Computed values

[SevenNet-0 (machine-learned potential)] orthorhombic Sb4N6Se [Pnnm, orthorhombic]: volume per atom = 21.3 Å3/atom
[DFT-r2SCAN] cubic perovskite BaNbO3 [Pm-3m], at 6 GPa: volume per atom = 13.4 Å3/atom; vs measured: BaNbO3 (Pm-3m) at ambient pressure: volume = 13.18 Å³/atom (diffraction)